{"formula": "ordered Mo₀.₅W₀.₅Te₂", "sg": "C2/m, monoclinic", "xc": "rVV10", "remark": "doubtful", "electron band mass [m₀]": 0.53}
{"formula": "ordered GaP₀.₂Sb₀.₈", "sg": "I-4, tetragonal", "xc": "PBEsol", "density [g/cm³]": 5.411, "average nearest-neighbor distance [angstrom]": 2.505, "unit-cell edge length a [angstrom]": 9.435, "c lattice constant [angstrom]": 5.975, "mean distance d_avg of the 4 nearest atoms from the P site [angstrom]": 2.381}
{"formula": "InScO3", "sg": "R32", "xc": "HSEsol", "theoretical lowest direct bandgap [eV]": 4.644}
{"formula": "HfNb2N3", "sg": "I4/mmm", "case": "-2% uniaxial strain along [001]", "xc": "PET-MAD-S 1.6 (machine-learned potential)", "E(ε) − E(0) [meV/atom]": 5.820, "σ (uniaxial, tension positive) [GPa]": -8.654}
{"formula": "ordered In₀.₅Ga₀.₅N", "sg": "P-4m2, tetragonal", "xc": "PET-MAD-S 1.6 (machine-learned potential)", "E_f [eV/atom]": -0.3}
{"formula": "NaSr₃BiO₆", "sg": "R-3c, rhombohedral", "case": "uniaxial [1-100] strain of +2.4%, laterally clamped", "xc": "PBEsol", "theoretical lowest direct bandgap [eV]": 1.836}
{"formula": "HFeO₂", "sg": "Cmcm, orthorhombic", "case": "initial space group C2/m", "xc": "PBEsol", "mean density of states in a window of roughly ±0.2 eV centred on E_F [states/eV per atom]": 0.645, "spin polarization P close to the Fermi level [%]": -16.92, "maximum atom-resolved spin moment [μ_B]": 3.265, "total-energy difference E − E_Pnma [meV/atom]": 93.10, "measured": "HFeO2 (goethite, Pnma): ordered moment 3.8 μB (for Fe)"}
{"formula": "Ba₂ZrSnO₆", "sg": "P4/mmm, tetragonal", "xc": "PBE", "mean atomic volume [Å³ per atom]": 15}
{"formula": "CrAsSe₄", "case": "atomically thin sheet", "xc": "LDA", "mean density of states in a window of roughly ±0.2 eV centred on E_F [states/eV per atom]": 0.539, "spin polarization P close to the Fermi level [%]": 38.21, "maximum atom-resolved spin moment [μ_B]": 2.032}
{"formula": "ordered InTe₀.₅Se₀.₅", "case": "atomically thin sheet, uniaxial ΔL/L_0 = +2% along the in-plane direction orthogonal to a shortest lattice vector", "xc": "PBEsol", "lowest optical phonon frequency at Γ (imaginary shown as negative) [cm^-1]": 33.20}
{"formula": "cristobalite-type boron orthophosphate", "case": "under biaxial strain of -0.8% in the (001) plane", "xc": "HSE06@PBE", "theoretical bandgap [eV]": 9.5}
{"formula": "ordered MgS₀.₈₇₅Se₀.₁₂₅", "sg": "P3m1, trigonal", "case": "ε_[0001] = -1%, uniaxial", "xc": "PET-OMat-S (machine-learned potential)", "mean atomic volume [Å³ per atom]": 23}
{"formula": "Zr₂TiGeO₈", "sg": "Cm, monoclinic", "case": "+3% biaxial strain in (100), no Poisson relaxation", "xc": "r2SCAN", "electron band mass [m₀]": 1.47}
{"formula": "ordered BaZr₀.₅Ti₀.₅O₃", "sg": "Fm-3m, cubic", "xc": "HSEsol", "theoretical bandgap [eV]": 3.7, "measured": "BaZr0.5Ti0.5O3 (alloy, Pm-3m): band gap 3.3 eV (diffuse reflectance)"}
{"formula": "ordered CoGa₀.₅Al₀.₅", "sg": "P4/mmm, tetragonal", "case": "under biaxial strain of +0.8% in the (100) plane", "xc": "PBEsol", "mean atomic volume [Å³ per atom]": 12}
{"formula": "ScSnSbS₄", "case": "atomically thin sheet", "xc": "HSEsol", "remark": "doubtful", "conduction band minimum below the vacuum level [eV]": 4.3}
{"formula": "hexagonal germanium(IV) oxide", "xc": "r2SCAN", "remark": "doubtful: it includes the strain energy of another functional's geometry", "E_f [eV/atom]": -1.7, "measured": "formation enthalpy -551 kJ/mol (hexagonal, 298 K)"}
{"formula": "NbMoC₂", "sg": "Pmm2, orthorhombic", "case": "under biaxial strain of +1% in the (001) plane", "xc": "SCAN", "mean density of states in a window of roughly ±0.2 eV centred on E_F [states/eV per atom]": 0.621, "average electron speed at the Fermi level [10⁵ m/s]": 3.735, "E(ε) − E(0) [meV/atom]": 4.737, "direction-averaged in-plane stress σ_ip (positive for tension) [GPa]": 6.484}
{"formula": "CdCl2-type CoCl2", "sg": "R-3m", "case": "+1.6% uniaxial strain along [11-20]", "xc": "rVV10", "c lattice constant [angstrom]": 16.99, "density [g/cm³]": 3.433, "average nearest-neighbor distance [angstrom]": 2.443, "smallest first-neighbour distance of chlorine [angstrom]": 2.443, "longest Cl bond length in the first coordination shell [angstrom]": 2.467, "average strain perpendicular to the loading direction [%]": -0.501, "measured": "unstrained CoCl2 (CdCl2 type, R-3m): a = 3.553, c = 17.41 Å (298 K), density 3.356 g/cm³"}
{"formula": "ordered In₁.₅Ga₀.₅O₃", "sg": "R-3, rhombohedral", "case": "R-3 site ordering, fraction of unlike pairs = 12%", "xc": "r2SCAN+D3(BJ)-ATM", "E − E(R3 ordering) [meV/atom]": 9.511}
{"formula": "ordered InP₀.₇₅As₀.₂₅", "sg": "Cm, monoclinic", "xc": "PBEsol", "polycrystalline shear wave velocity [km/s]": 2.482, "elastic-constant Debye temperature T_D [K]": 278.2}
{"formula": "ordered SnS₀.₅Se₀.₅", "sg": "Pmc2₁, orthorhombic", "xc": "rev-vdW-DF2", "mean atomic volume [Å³ per atom]": 26}
{"formula": "ordered W₀.₇₅Mo₀.₂₅S₂", "sg": "Imm2, orthorhombic", "case": "ε_[100] = +2%, uniaxial", "xc": "GFN1-xTB (tight binding)", "electron band mass [m₀]": 0.80}
{"formula": "γ-copper monobromide", "case": "uniaxial [111] strain of +2%, laterally clamped", "xc": "optB86b-vdW", "theoretical lowest direct bandgap [eV]": 0.420, "measured": "unstrained CuBr (F-43m): band gap 3.08 eV"}